C14H8S4 (Cc): calculated and measured properties

Volume: calculated: r²SCAN+rVV10 11.79 Å³/atom | expt.: 12.58 Å³/atom (300 K, diffraction)